Simulation summary

crystal & space group & case & measured & functional & remark & atomic volume [Å3/atom] \\
\hline
hexagonal OTi & P$\bar{6}$2m & ε$_{biax}$ = -1.5% in the (0001) plane & unstrained OTi (Fm-3m): volume = 9.11 Å³/atom (diffraction) & GGA-PBEsol & - & 9.9 \\
NdSF & P4/nmm & - & volume = 17.88 Å³/atom (diffraction) & r²SCAN & - & 17.8 \\
orthorhombic ClI$_{2}$Na$_{3}$ & Imm2 & - & - & MACE-MPA-0 (machine-learned potential) & doubtful: it relaxed to a cell whose proportions differ from the given one's by over 8% & 39.4 \\
tetragonal CGeSi & I$\bar{4}$m2 & ε$_{biax}$ = -1.5% in the (001) plane & - & GFN1-xTB (tight binding) & - & 14.8 \\
orthorhombic Co$_{6}$NbNi$_{5}$ & Cmmm & - & - & HSE & doubtful & 12.4 \\
orthorhombic NbSi$_{4}$Ti & F222 & uniaxial strain ε = -2.4% along [010] & - & MACE-MPA-0 (machine-learned potential) & - & 14.3 \\
monoclinic NbO$_{10}$Ta$_{3}$ & Cm & P = 8 GPa & - & r²SCAN & doubtful: the cell's symmetry or starting geometry may have kept it from a lower structure & 12.9 \\
Pb4Sn3S7 & R3m & - & - & SevenNet-0 (machine-learned potential) & - & 26.2 \\
V3Si & I-42m & - & V3Si (Pm-3n): volume = 13.24 Å³/atom (diffraction) & MACE-MPA-0 (machine-learned potential) & - & 13.2 \\
Ge2CuS3 & P-3m1 & - & - & LDA & - & 16.6 \\
monoclinic Pb$_{5}$Se$_{4}$SnTe$_{2}$ & Pm & - & - & r²SCAN & - & 31.1 \\
monoclinic Ge$_{2}$LaMo$_{2}$O$_{16}$Y$_{3}$ & C2 & ε$_{biax}$ = -1.5% in the (010) plane & - & MACE-MPA-0 (machine-learned potential) & - & 12.5 \\
NiB4 & R-3m & +0.8% biaxial strain in the (0001) plane & - & HSE & - & 7.3 \\
C32H16O6 & P21/c & - & volume = 10.56 Å³/atom (diffraction) & rVV10 & - & 10.0 \\
trigonal Cr$_{2}$Mo$_{4}$Ta$_{3}$ & P$\bar{3}$m1 & uniaxial strain ε = +2.25% along [1$\bar{1}$00] & - & HSE & - & 15.4 \\
MnRh & Pm-3m & spins parallel & MnRh (Pm-3m): volume = 14.20 Å³/atom (diffraction) & GGA-PBEsol & - & 13.3 \\
tetragonal AlTi$_{5}$W$_{4}$ & P4/mmm & - & - & rMS-RPBEl & - & 16.0 \\
triclinic C$_{2}$ClNO & P$\bar{1}$ & P = 0.5 GPa & - & PET-OMAD-S+D3(BJ) (machine-learned potential) & - & 16.0 \\
C16H28CuN2O2 & C2/c & - & volume = 9.14 Å³/atom (173 K, diffraction) & HSE06+D3 & - & 8.7 \\
orthorhombic Ge$_{2}$HfRu$_{4}$Si$_{2}$Zr$_{2}$ & Immm & - & - & r²SCAN & - & 15.9 \\
ZnTe & P6422 & - & ZnTe (F-43m): volume = 28.08 Å³/atom (diffraction) & r²SCAN & - & 25.9 \\
rhombohedral Pb$_{4}$SSe$_{3}$ & R$\bar{3}$m & - & - & GGA-PBEsol & - & 27.7 \\
α-N$_{4}$Si$_{3}$ & - & - & volume = 10.49 Å³/atom (diffraction) & HSE & - & 10.4 \\
rhombohedral C$_{3}$H$_{12}$GaN & R3m & P = 4 GPa & C3H12GaN (R3m) at ambient pressure: volume = 9.78 Å³/atom (150 K, diffraction) & r²SCAN+D3(BJ) & - & 7.4 \\
cubic CrIr$_{7}$ & Fm$\bar{3}$m & - & - & GGA-PBEsol & - & 13.8 \\
rhombohedral C$_{5}$HfMoTi$_{3}$ & R3m & - & - & PET-OMat-S (machine-learned potential) & - & 10.7 \\
tetragonal RuTa & - & uniaxial strain ε = +1.5% along [001] & unstrained RuTa (P4/mmm): volume = 15.96 Å³/atom (diffraction) & SG4 & - & 15.6 \\
monoclinic AgCu & P2$_{1}$/m & uniaxial strain ε = +1.5% along [001] & - & GGA-PBEsol & - & 14.1 \\
monoclinic Mg$_{2}$MnO$_{6}$W & P2$_{1}$/c & ISPIN = 1 & - & GGA-PBEsol & - & 9.7 \\
orthorhombic Al$_{2}$Ge$_{2}$Sr$_{3}$ & Immm & ε$_{biax}$ = -0.75% in the (100) plane & - & r²SCAN & - & 28.0 \\
Cu2GeTe3 & Imm2 & at 2 GPa & - & r²SCAN & - & 25.9 \\
Sc2RuPt & Fm-3m & - & - & HSE & - & 16.8 \\